Task: estimate the r²SCAN result for the Re-Co compound ReCo8 [I4/mmm].
Answer: net magnetic moment μ 1.63 μ_B/atom

Q: What does G₀W₀@r2SCAN give for rhombohedral AlLaO3 [R-3c]?
A: The calculated minimum direct gap minus fundamental gap from G0W0, excluding exciton binding is 0.11 eV.

Q: What does r²SCAN give for MgNb4O8 (magnesium niobium oxide) [F-43m]?
A: The density ρ is 5.55 g/cm^3 and the crystal binding energy relative to isolated atoms is 6.45 eV atom⁻¹.

Q: What does PET-MAD, on structures that it relaxed and DFT didn't give for the Ti2BC(40-3) surface [C2/m] (remark: on (40−3), with the saddle 1.02 eV below the gas)?
A: The H2O dissociation barrier starting from the gas-phase molecule, with energies and relaxed structures from a machine-learned interatomic potential is 0.00 eV.

Q: What does r2SCAN+U give for the NiK2TeO6(10-10) surface [P-3m1] (no spin)?
A: The ionization energy is 5.64 eV.

Task: estimate the r2SCAN+rVV10 result for Ta5Se11 (tantalum selenide) [Cmcm].
Answer: density ρ 8.01 g/cm^3, formation energy with respect to competing phases 38 meV atom⁻¹, crystal binding energy relative to isolated atoms 5.32 eV atom⁻¹ and DOS at EF 0.24 per eV per atom

Task: estimate the r2SCAN with independent particles and HSE06's gap, at long wavelengths result for Y4HfNb2O12 (yttrium hafnium niobium oxide) [C2/m] (gap: HSE06, wavelength: 589, thickness: 500).
Answer: long-wavelength refractive index (IPA) 2.12 and long-wavelength birefringence in the independent-particle approximation 0.217

Q: What does r²SCAN give for AgCuO2 (silver copper oxide) [R-3m]?
A: The G-modulus is 42 GPa and the E-modulus is 114 GPa.

Q: What does r2SCAN+rVV10 give for CsGa3Te4 (cesium gallium telluride) [Cmmm]?
A: The net magnetic moment μ is 0.00 μ_B/atom.

Q: What does HSE06 give for MgZr2O5 (magnesium zirconium oxide) [Cmcm] (remark: without LO-TO splitting)?
A: The highest-frequency Γ mode without LO–TO splitting is 736 cm⁻¹.

Task: estimate the r²SCAN result for the Y-Pt-Cu compound YPt8Cu4 [I4/mmm].
Answer: net magnetic moment μ 0.00 μ_B/atom

Task: estimate the HSE06+D3 result for SnO (tin oxide) [P4/ncc].
Answer: calculated band gap 1.45 eV
In experiments on SnO (P4/nmm), the band gap is 0.7 eV.

Task: estimate the r2SCAN+rVV10 result for ZnGa2SnAs4 (zinc gallium tin arsenide) [I-42m].
Answer: G-modulus 41 GPa and E-modulus 103 GPa

Q: What does r²SCAN give for the (100) surface of Th2GeSe [I41/amd] (remark: on (100), next to Ge and Th)?
A: The r2SCAN H2(g) dissociative chemisorption barrier is 0.44 eV, the r2SCAN activation energy for dissociation of adsorbed H2 is 0.66 eV and the ETS(H2 dissociation, r²SCAN) is 0.44 eV.

Task: estimate the r2SCAN+U, scaled to measurement result for Mg2ZnO3 (magnesium zinc oxide) [Immm].
Answer: Eem(Mn²⁺) from r²SCAN+U 1.69 eV

Q: What does r2SCAN+rVV10 give for Mn4MgBa2KAs5 [P4mm]?
A: The proportion of the equilibrium particle surface occupied by the dominant facet type is 68 % and the crystal elongation from the Wulff construction is 1.

Q: What does r2SCAN+rVV10 give for the (021) surface of TlPO2F2 [Cmcm] (remark: perhaps lowered by a distortion)?
A: The γ_surf is 0.23 J/m².

Q: What does r²SCAN give for ZrTe (zirconium telluride) [R-3m]?
A: The net magnetic moment μ is 0.04 μ_B/atom.

Q: What does r²SCAN give for a (111) slab of La-Tl compound La3Tl [Pm-3m] (remark: on (111), next to La)?
A: The r2SCAN CH4(g) dissociative chemisorption barrier is 0.67 eV, the ETS(CH4 dissociation, r²SCAN) is 0.67 eV and the r2SCAN energy of CH4 fragments coadsorbed on neighboring sites is -0.43 eV.

Q: What does Boltzmann equation in PET-MAD, on a structure that the potential relaxed and DFT didn't give for MgPdBr6 (magnesium palladium bromide) [P-31c] (temperature: 300)?
A: The Tr(κL)/3 at 300 K (BTE, ML interatomic potential) is 1.47 W/(m K), the lattice contribution to the thermal conductivity at 300 K, maximum over all directions (Boltzmann transport, machine-learnt potential) is 2.03 W/(m K), the lowest directional lattice thermal conductivity at 300 K from the Boltzmann transport equation with a machine-learning interatomic potential is 0.35 W/(m K), the anisotropy factor κ_lat(max)/κ_lat(min) at T = 300 K from the BTE with MLIP force constants is 5.89, the direction-averaged LTC in the isotopically pure limit at 300 K (MLP-based phonon BTE) is 1.48 W/(m K) and the mean ratio of phonon linewidth to phonon frequency at 300 K from the Boltzmann equation with MLIP force constants is 1.55 %.

Q: What does HSE06 give for Y2SiBr2 [P-3m1]?
A: The calculated band gap is 0.39 eV.

Task: estimate the HSE06 result for ordered K0.5Na0.5GaTi2O6 [C2/c].
Answer: calculated band gap 4.87 eV

Task: estimate the r²SCAN result for the Ac-Pd-Au compound AcPd4Au [Cmmm].
Answer: atomic volume 19.5 Å³ per atom

Q: What does r²SCAN give for a (110) slab of Ni2P (nickel phosphide) [Fm-3m]?
A: The r2SCAN-calculated energy of nondissociative adsorption of H2O is -0.39 eV.

Q: What does RPBE give for TaP [I41md]?
A: The DFT (RPBE) adsorption energy for N* is -1.09 eV.

Task: estimate the r²SCAN result for Cu2SiSe3 [Imm2].
Answer: density ρ 5.24 g/cm^3, formation energy with respect to competing phases 27 meV atom⁻¹ and crystal binding energy relative to isolated atoms 3.69 eV atom⁻¹
When Cu2SiSe3 (β, monoclinic, Cc) is measured, the density is 5.237 g/cm³ (X-ray density).

Task: estimate the HSE06 result for MoZr3Si4O16 [Pmm2].
Answer: calculated band gap in the presence of spin-orbit coupling 2.05 eV

Task: estimate the r²SCAN result for Ta4Al4NdSr7O24 [P-43m].
Answer: density ρ 6.95 g/cm^3, formation energy with respect to competing phases 38 meV atom⁻¹ and DOS at EF 0.20 per eV per atom

Q: What does r²SCAN give for ZrSr4Ge3O12 [Im-3m]?
A: The G-modulus is 124 GPa and the E-modulus is 304 GPa.

Task: estimate the r2SCAN+rVV10 result for the Al2LiSbTe2(001) surface [I-4m2] (atoms: as cut).
Answer: semilocal IP 2.73 eV and electron affinity (semilocal DFT) 1.10 eV

Task: estimate the r²SCAN result for Sc8In23MoS47Cl [P1] (remark: the magnetic order is undecided).
Answer: largest local moment 1.78 μ_B, saturation magnetization 0.02 T, absolute DOS spin polarization at EF 51 % and FM stabilisation energy against the most favourable competing order 2 meV per magnetic atom

Q: What does r²SCAN give for Cu3AsTe4 [I-42m] (slab: large)?
A: The r2SCAN-calculated hydrogen adsorption energy ΔE_H is -0.02 eV.